{"formula": "MgMnGe", "sg": "#129", "xc": "WC", "calculated band gap [eV]": 0.00}
{"formula": "PdCuIn", "sg": "#156", "xc": "DFT (PBE)", "density [g/cm³]": 9.658, "mean distance to the nearest neighbour [Å]": 2.666, "lattice constant a [Å]": 4.372, "lattice constant c [Å]": 2.959, "mean distance from the Pd site to its 11 nearest neighbours [Å]": 2.870}
{"formula": "cassiterite (SnO₂)", "xc": "DFT (PBEsol)", "remark": "doubtful", "calculated band gap [eV]": 1.00, "experiment": "band gap 3.6 eV (300 K, optical)"}
{"formula": "Al₂B₃N₃P₂", "sg": "#8", "xc": "DFT (PBE)", "hole mass (harmonic mean over directions) [m_e]": 0.439}
{"formula": "wurtzite LiBr", "sg": "P63mc", "case": "-4.5% uniaxial strain along [1-100]", "xc": "DFT (PBEsol)", "static permittivity": 4.7, "experiment": "unstrained LiBr (Fm-3m): static permittivity 13.2 (table mostly at 300 K)"}
{"formula": "BaCaF₂Br₂", "sg": "#160", "xc": "SevenNet-l3i5 (machine-learned potential)", "lowest optical phonon at the zone centre (negative if imaginary) [cm⁻¹]": 33.73}
{"formula": "CoNi₃Si₈", "sg": "#221", "case": "+0.8% (110) biaxial strain", "xc": "DFT (PBEsol)", "volume [Å³/atom]": 12.9}
{"formula": "MgCdZn3S5", "sg": "R3m", "xc": "DFT (PBEsol)", "remark": "doubtful: it includes the strain energy of another functional's geometry", "energy of formation [eV/atom]": -0.86}